Simulation summary

At the DFT (PBE) level, ordered Cs₀.₅K₀.₅Br (space group #123) shows a volume of 44.9 Å³/atom. According to EAM (force field), ordered Mo₀.₇₅W₀.₂₅ (space group #225) has a volume of 15.8 Å³/atom. At the DFT (PBEsol) level, Al2NP (space group P3m1) shows a volume of 14.9 Å³/atom. According to r2SCAN meta-GGA, CaCd₂As₂ (space group #164) has a volume of 24.2 Å³/atom. When it is measured, the volume is 23.99 Å³/atom (diffraction). According to r2SCAN meta-GGA, cubic Li₃Sb has a volume of 17.5 Å³/atom. As measured, it has a volume of 17.64 Å³/atom (diffraction). At the DFT (PBE) level, hcp Re shows a volume of 14.9 Å³/atom. As measured, it has a volume of 14.71 Å³/atom (diffraction). At the PBE+D3(BJ) level, BaCO3 (space group R3m) (+3% uniaxial strain along [0001]) shows a volume of 15.4 Å³/atom. As measured, unstrained BaCO3 (Pnma) has a volume of 15.19 Å³/atom (diffraction). According to PET-OMat-S (machine-learned potential), zinc-blende ZnSe (space group F-43m) (+2% uniaxial strain along [001]) has a volume of 23.8 Å³/atom. Measurements on unstrained ZnSe (F-43m) find a volume of 22.55 Å³/atom (diffraction).